Simulation summary

Formula, Symmetry, Case, measured, Theory, Remark, Result
ordered Mg₀.₅Zn₀.₅Al₂Se₄, "F4̄3m, #216", -, -, DFT (PBE), -, electron effective mass m* 0.11 m₀
BeZn5O6, P31m, -, -, DFT-LDA, -, hole conductivity effective mass (directional harmonic mean) 0.639 m₀
ordered As₂S₁.₅Se₁.₅, -, "neutral vacancy on the Se sublattice (site 3 of 3) in a sheet, 30-atom simulation cell", -, r2SCAN+rVV10, doubtful, electron affinity (EA) 4.3 eV
1T-Se₂Ti, -, "isolated sheet, 2-layer slab", -, DFT-LDA, -, electron work function 5.5 eV
TiTa2NbC4, R3m, "Zr substituting for Ti, 1 in 4", -, PET-MAD-S 1.6 (machine-learned potential), -, ΔE_sub 0.2 eV
MoTaTe₄, "P6̄m2, #187", "Sb at the Mo position, 1-in-4 replacement", -, DFT-LDA, "doubtful: the cells may differ in a second way, such as a distortion that only some of them made, so their differences needn't come from the stated change", density of states within about 0.4 eV of the Fermi energy 0.642 states/eV per atom
MnS₃Sb, "R3̄, #148", "neutral S antisite on the Sb site, 30-atom simulation cell", -, optB88-vdW+U, doubtful, net spin magnetic moment per cell 0.090 μB; max. atomic spin moment ms 3.930 μB
CrN₃TiZr, "P3m1, #156", "neutral vacancy on the N sublattice (next to 3 Ti and 3 Zr), 24-atom simulation cell", -, DFT (PBE), -, mean radial shift ⟨Δr⟩ of the defect's first neighbours (negative if inward) 0.052 angstrom; maximum host-atom displacement 0.083 angstrom
GeSi3C3Sn, P3m1, "(11-20) surface, 5.0 Å film", -, PET-OMat-S (machine-learned potential), -, surface energy 1.1 J/m2
Sn4GeSeTe4, Cm, -, -, DFT (PBEsol), -, a-axis length 7.519 angstrom; cell parameter along the b axis 4.340 angstrom; lattice parameter c 18.02 angstrom
Bi3SbSeTe5, Cm, -, -, MACE-MPA-0+D3(BJ) (machine-learned potential), -, G_VRH 16.42 GPa; polycrystalline Young's modulus (Hill) 42.58 GPa; Poisson's ratio (Hill) 0.296
high-temperature tetragonal NbO₅P, -, -, NbO5P (P4/n): volume = 11.97 Å³/atom (diffraction), SevenNet-l3i5+D3(BJ) (machine-learned potential), -, volume 12 Å³ per atom
Sc3Al2N5, C2/m, -, -, DFT (PBEsol), -, D_calc 4.253 g/cm3; mean nearest-neighbour distance 2.114 angstrom; a-axis length 10.09 angstrom; cell parameter along the b axis 3.048 angstrom; lattice parameter c 7.494 angstrom; conventional unit cell angle β 118.7 °
TiPdAlAs, Pmn21, -, -, DFT (PBE), -, density of states within about 0.2 eV of the Fermi energy 0.629 states/eV per atom
BeSnAs2, R3m, "(11-20) surface, 4.0 Å film", -, DFT (PBE), -, ionisation energy 5.2 eV
YF, -, sheet, -, DFT (PBE), doubtful, density of states within about 0.4 eV of the Fermi energy 1.072 states/eV per atom
WMoC2, Pmm2, "B substituting for C (next to 2 Mo and 4 W), 1 in 16", -, PET-MAD-S 1.6 (machine-learned potential), -, ΔE_sub 0.1 eV
CaCd₆Hf, "P4/mmm, #123", "neutral vacancy on the Hf sublattice, 32-atom simulation cell", -, DFT (PBEsol), -, density of states within about 0.4 eV of the Fermi energy 0.607 states/eV per atom
HfZr, R-3m, -, -, DFT (PBE), -, density of states within about 0.2 eV of the Fermi energy 1.519 states/eV per atom; avg. Fermi velocity vF 4.468 10⁵ m/s; G_VRH 38.38 GPa; polycrystalline Young's modulus (Hill) 102.4 GPa; C11 168.5 GPa; C12 77.07 GPa
ordered Ta₀.₅Nb₀.₅C, "P3̄m1, #164", -, -, DFT (PBE), -, density of states within about 0.4 eV of the Fermi energy 0.404 states/eV per atom
PdTe2, P-3m1, -, -, DFT (PBEsol), doubtful, avg. Fermi velocity vF 6.316 10⁵ m/s
Mo₂Te₈TiW, "Pmm2, #25", "neutral vacancy on the Te sublattice (next to 1 Mo and 2 Ti), 24-atom simulation cell", -, rev-vdW-DF2, -, mean radial shift ⟨Δr⟩ of the defect's first neighbours (negative if inward) 0.275 angstrom; maximum host-atom displacement 0.526 angstrom
ordered Sn₀.₅Si₀.₅O₂, "Cmmm, #65", -, -, DFT (PBE), -, volume 10 Å³ per atom
MoSi2-type CuZr₂, -, -, volume = 19.33 Å³/atom (diffraction), DFT (PBEsol), -, volume 19 Å³ per atom